First-principles data

MoSTe (C2/m, monoclinic) / rVV10 (remark: without LO-TO splitting) / highest-frequency Γ mode without LO–TO splitting 344 cm⁻¹
MgCd₃Se₂Te₂ (Cmm2, orthorhombic) / r²SCAN / a-axis lattice constant 8.934 Å / length of lattice vector b 8.939 Å / unit-cell edge length c 6.291 Å / mass per unit volume 5.122 g cm⁻³ / average nearest-neighbor distance 2.678 Å
Si (Ia-3), at 8 GPa / DFT-LDA / average volume per atom 16.3 Å³ per atom [measured: Si (Ia-3) at ambient pressure: volume = 18.26 Å³/atom (diffraction)]
Sn₃Pb₃S₂Se₄ (C2, monoclinic), +0.5% isotropic strain within the (010) plane / GGA-PBEsol / E(ε) − E(0) 0.425 meV/atom / average in-plane stress (tensile positive) 0.512 GPa